Calculated properties

orthorhombic CdMg$_{2}$S$_{2}$Se (Cmc2$_{1}$)
functional: PBEsol
volume: 24 A^3/atom

tetragonal Sn$_{3}$Si$_{7}$ (I-4m2), +3% [110] uniaxial strain
functional: PBEsol
volume: 24 A^3/atom

hexagonal Cd$_{4}$Pt$_{2}$InAl (P-6m2)
functional: r2SCAN+SOC
volume: 19 A^3/atom

tetragonal In$_{2}$B$_{2}$AsSb$_{3}$ (P-4m2)
functional: HSE06
volume: 24 A^3/atom

orthorhombic sulfur trioxide (Pnma)
functional: PBEsol
remark: doubtful
volume: 11 A^3/atom
measured: SO3 (Pna21): volume = 14.34 Å³/atom (diffraction)

tetragonal FeCo$_{2}$PdN (P4/mmm)
functional: TM
volume: 11 A^3/atom

orthorhombic NiAsSe (Pmn2$_{1}$)
functional: SevenNet-l3i5 (machine-learned potential)
volume: 17 A^3/atom
measured: NiAsSe (P213): volume = 16.66 Å³/atom (diffraction)

tetragonal Cs$_{4}$RbCuO$_{2}$Te (P4/mmm)
functional: r2SCAN
volume: 37 A^3/atom

orthorhombic zirconium germanate (Cmmm), -1.5% [100] uniaxial strain
functional: SevenNet-l3i5 (machine-learned potential)
volume: 11 A^3/atom
measured: unstrained ZrGeO4 (I41/a): volume = 10.41 Å³/atom (diffraction)

CsVN2 (Fd-3m)
functional: SCAN
volume: 18 A^3/atom

tetragonal HfGeN$_{2}$O (I4mm)
functional: r2SCAN
volume: 15 A^3/atom

trigonal Ca$_{3}$Cd$_{2}$Cu$_{2}$As$_{4}$ (P-3m1)
functional: r2SCAN
volume: 22 A^3/atom

RuIr3 (Cmmm)
functional: vdW-DF-cx
volume: 14 A^3/atom

cubic barium aluminum tantalate (Fm-3m)
functional: PBEsol
volume: 13 A^3/atom

orthorhombic BaIrRh (Imma)
functional: HSE06
volume: 20 A^3/atom

monoclinic HgZnSeS (Cc), +1.2% [010] uniaxial strain
functional: HSE06
volume: 24 A^3/atom

trigonal Sc$_{2}$B (P-3m1)
functional: LDA
volume: 20 A^3/atom

orthorhombic AgSc$_{2}$In (Pmmm)
functional: HSE12s
volume: 22 A^3/atom

SnSi4C5 (Imm2)
functional: r2SCAN
volume: 11 A^3/atom

orthorhombic tin triphosphide (Pmm2)
functional: LDA
volume: 18 A^3/atom
measured: SnP3 (R-3m): volume = 20.65 Å³/atom (diffraction)

TaNb3N4O4 (Cm)
functional: HSE06
volume: 13 A^3/atom

orthorhombic SnTi$_{3}$C$_{2}$Ge$_{2}$ (Pmm2)
functional: PBEsol
volume: 18 A^3/atom

monoclinic AuSbS$_{2}$ (Pm)
functional: rVV10
remark: doubtful: it relaxed to a cell whose proportions differ from the given one's by over 8%
volume: 27 A^3/atom

trigonal MgZn$_{2}$O$_{3}$ (P3m1), (0001) in-plane biaxial strain of +4.5%
functional: PET-OMat-S+D3(BJ) (machine-learned potential)
volume: 13 A^3/atom